Formula  Space group  System  Functional  Remark  Result  lab value
hexagonal vanadium nitride VN  P63/mmc, No. 194  -  DFT (r2SCAN)  -  electronic DOS in a window of about ±0.2 eV centered on the Fermi energy 0.447 states/eV per atom; ⟨vF⟩ 2.788 10⁵ m/s  -
monoclinic hafnium tantalum niobium carbide HfTa2NbC4  P2/m, No. 10  -  PET-OMAD-S (machine-learned potential)  -  ΔHf -0.8 eV per atom  -
trigonal WNbS2Se2  P3m1, No. 156  -  TPSS  -  electronic DOS in a window of about ±0.2 eV centered on the Fermi energy 0.481 states/eV per atom  -
TiVGe4  F222  -1.6% biaxial strain in the (001) plane  DFT-PBEsol  -  lattice parameter a 4.826 Å; b 8.282 Å; lattice constant c 8.727 Å; theoretical density 7.414 g cm⁻³; average nearest-neighbor distance ⟨dNN⟩ 2.586 Å; shortest V–neighbor distance in the first coordination shell 2.590 Å  -
MnS  P63/mmc  at 15 GPa  MACE-MPA-0 (machine-learned potential)  doubtful: it relaxed to a cell whose proportions differ from the given one's by over 8%  mean atomic volume 12 Å3/atom  MnS (F-43m) at ambient pressure: volume = 21.95 Å³/atom (diffraction)
cubic calcium tin zirconium oxide Ca2SnZrO6  Fm-3m, No. 225  under an applied pressure of 20 GPa  rigid-ion Morse (force field)  -  minimum optical phonon frequency ω_min at the Γ point (imaginary modes negative) -267.4 cm⁻¹  -
GeBrI  -  two-dimensional crystal  DFT-PBE  doubtful  electron affinity χ 4.0 eV  -
TiSTe  -  two-dimensional crystal, -1% equibiaxial in-plane strain  DFT-PBE  -  computed bandgap 0.0 eV  -